compound; symmetry; case; experimental value; method; remark; result
monoclinic SrCaMgTeO6; #8; -; -; r2SCAN meta-GGA; -; "mean electronic relative permittivity 3.459; long-wavelength refractive index (mean over directions) 1.860"
Sr2CdH6; Fm-3m; on the lattice of Ba2CdH6; -; r2SCAN meta-GGA; -; "lowest optical phonon at the zone centre (negative if imaginary) -474.2 cm⁻¹; mean electronic relative permittivity 4.625; long-wavelength refractive index (mean over directions) 2.151; birefringence (extraordinary less ordinary index) 0.000"
monoclinic RbNaMgO2; #15; +3% biaxial strain in the (001) plane; -; HSE06 hybrid DFT; -; calculated band gap 4.0 eV
monoclinic ZnCdSSe; #8; +0.5% biaxial strain in the (001) plane; -; PET-MAD-S 1.6 (machine-learned potential); -; volume 24 Å³ per atom
rhombohedral BaSrICl3; #160; -; -; HSE06 hybrid DFT; -; formation energy -2.5 eV per atom
rhombohedral CdHg6Te7; #160; on the lattice of MgHg6Te7; -; DFT (PBEsol); without LO-TO splitting; highest zone-center phonon 150 cm⁻¹
orthorhombic carborundum; #44; -; SiC (R3m): volume 10.35 Å³/atom (diffraction); HSE06 hybrid DFT; -; volume 11 Å³ per atom
In6AlP7; I-4m2; -; -; DFT (PBEsol); -; "elastic constant C13 54.78 GPa; elastic constant C33 97.41 GPa; elastic constant C44 44.68 GPa; Poisson's ratio (Hill average) 0.291; Vickers hardness (empirical estimate) 5.099 GPa; longitudinal speed of sound in a polycrystal 5.047 km/s"
CaCu2SiTe4; I-42m; -; -; r2SCAN meta-GGA; -; "density 4.959 g/cm³; mean distance to the nearest neighbour 2.620 Å; lattice constant a 6.531 Å; lattice constant c 11.08 Å; mean distance from the Te site to its 3 nearest neighbours 2.593 Å"
cubic magnesium gallium selenide; #227; on the lattice of MgSc2Se4; -; DFT (PBEsol); -; lowest optical phonon at the zone centre (negative if imaginary) 52.34 cm⁻¹
Ta4NiCo; I422; +1% uniaxial strain along [001]; -; HSE06 hybrid DFT; without LO-TO splitting; highest zone-center phonon 329 cm⁻¹
SrTaIr2Al; I-4m2; -; -; r2SCAN meta-GGA; -; "density 11.25 g/cm³; mean distance to the nearest neighbour 2.711 Å; lattice constant a 4.229 Å; lattice constant c 11.23 Å; mean distance from the Ta site to its 4 nearest neighbours 2.569 Å"
B2 NiMn; -; +4.5% uniaxial strain along [001], other dimensions held; -; LAK; -; magnetic moment 2.5 μB per atom
Ca4P2ClI; R-3m; -; -; r2SCAN meta-GGA; -; volume 28 Å³ per atom
cubic boron monoarsenide; #216; +2% biaxial strain in the (110) plane, other dimensions held; unstrained BAs (zinc blende, F-43m): highest zone-centre phonon 697.7 cm⁻¹ (single crystal, Raman spectroscopy); PET-OMat-S (machine-learned potential); without LO-TO splitting; highest zone-center phonon 671 cm⁻¹
monoclinic Li2HgSnSeTe3; #8; +1.6% uniaxial strain along [010]; -; LAK; -; calculated band gap 1.0 eV